{"formula": "Sc₂MoGa", "sg": "#225", "xc": "r2SCAN", "bulk elastic modulus [GPa]": 107}
{"formula": "RbMnO₂", "sg": "#122", "xc": "r2SCAN+U", "shear modulus G [GPa]": 16, "Young's modulus E [GPa]": 43}
{"formula": "Mn₂Al₅", "sg": "#194", "case": "(213̄0) surface", "xc": "r2SCAN", "γ_surf [J/m2]": 1.59}
{"formula": "Mn₄O₅(OH)₃", "sg": "#2", "xc": "r2SCAN+U", "density [g cm⁻³]": 4.51}
{"formula": "V2Cr3Si", "sg": "P3m1", "xc": "r2SCAN", "ΔH_f [eV per atom]": -0.18}
{"formula": "Cu3FeGaRh3O9", "sg": "P3m1", "case": "double counting: following, bands: pbesol, kelvin: 600", "xc": "PBEsol+DMFT at 600 K", "smaller of the magnetic-ion shares of the valence and conduction band edge states in DMFT, taken as 0 when no gap exists or a wide band sets it [%]": 0.00}
{"formula": "Te₂S₅", "sg": "#5", "xc": "r2SCAN+rVV10", "ΔH_f [eV per atom]": 0.05}
{"formula": "Nb3SbS6", "sg": "Amm2", "xc": "r2SCAN+rVV10", "net magnetization [Bohr magnetons per atom]": 0.00}
{"formula": "Ge₃N₄", "sg": "#63", "case": "(1 1 2) surface", "xc": "r2SCAN", "remark": "perhaps lowered by a distortion", "γ_surf [J/m2]": 0.22}
{"formula": "ordered LaSb₀.₈P₀.₂", "sg": "#87", "xc": "r2SCAN+rVV10", "ΔH_f [eV per atom]": -1.55}
{"formula": "Sr₃FeSbO₇", "sg": "#107", "xc": "HSE06 fit to orders, Monte Carlo", "remark": "classical, and 374 K with the quantum factor", "antiferromagnetic ordering temperature T_N by HSE06 total-energy mapping [K]": 267}
{"formula": "NaF", "sg": "P63/mmc", "xc": "r2SCAN", "net magnetization [Bohr magnetons per atom]": 0.00}
{"formula": "W₃MnSi₈", "sg": "#123", "xc": "r2SCAN", "atomic volume [Å3/atom]": 13.1}
{"formula": "Rh₃B₇O₁₃Br", "sg": "#219", "xc": "HSE06", "maximum atomic magnetic moment μ_max [μ_B]": 0.63, "saturation magnetization [T]": 0.00}
{"formula": "TlCu2Se2", "sg": "I4/mmm", "xc": "r2SCAN+rVV10", "ΔH_f [eV per atom]": -0.31, "experimental value": "formation enthalpy = -118.6 kJ/mol (298 K, EMF of cells with a Cu+ solid electrolyte)"}
{"formula": "CrHfF₆", "sg": "#139", "xc": "r2SCAN", "maximum atomic magnetic moment μ_max [μ_B]": 3.15, "saturation magnetization [T]": 0.00, "energy gain of the FM state over the most stable alternative spin configuration [meV per magnetic atom]": -1}